First-principles data

GW (G₀W₀@r²SCAN) run on PbZnTe2 (R3m), -2% biaxial strain in the (0001) plane finished: computed smallest direct gap = 1.524 eV
vdW-DF-cx run on HgF (I4/mmm), at 1.5 GPa finished: volume = 17.2 Å³ per atom; vs measured: HgF (I4/mmm) at ambient pressure: volume = 18.25 Å³/atom (diffraction)
r²SCAN run on geikielite (MgTiO3) finished: computed smallest direct gap = 4.041 eV; vs measured: band gap = 3.7 eV (geikielite)
GGA-PBEsol run on EuNiSnGe2 (I4mm) finished: volume = 19.7 Å³ per atom
HSE run on TiIrO4 (Cmmm) finished: computed band gap = 0.00 eV
DFT-LDA run on RhCoZnAl (F-43m) finished: density of states within about 0.2 eV of the Fermi level = 0.441 states/eV per atom, mean Fermi velocity = 4.913 10⁵ m/s
r²SCAN run on Y8GaSb3Te4 (R-3m) finished: density of states within about 0.4 eV of the Fermi level = 0.294 states/eV per atom
PET-MAD-S 1.6 (machine-learned potential) run on L12 Au3Cu, -2% biaxial strain in the (111) plane finished: energy relative to the unstrained cell = 7.648 meV/atom, mean in-plane stress, positive in tension = -4.040 GPa
B1WC run on Ag3CuAl4Te8 (P-4) finished: computed smallest direct gap = 2.030 eV
HSE run on TiTaIrCo5 (Pmm2) finished: computed band gap = 0.00 eV
r²SCAN run on Rh4Co4Hg4Al3Ga (P-43m) finished: magnetic moment = 0.35 μB per atom
GGA-PBEsol run on inverse Heusler Mn2CoAl (F-43m) (remark: doubtful) finished: volume = 11.3 Å³ per atom
DFT-LDA run on Pd5Al (Pmmn) finished: density of states within about 0.4 eV of the Fermi level = 0.873 states/eV per atom
r²SCAN+D3(BJ) run on Bi6S2Te7 (C2/m) finished: computed band gap = 0.60 eV
HSE12s run on Zr2WTi2C5 (R-3m), at 8 GPa finished: volume = 10.8 Å³ per atom
PBEsol+SOC run on VCu3 (P63/mmc) (remark: not the ground state) finished: magnetic moment = 0.44 μB per atom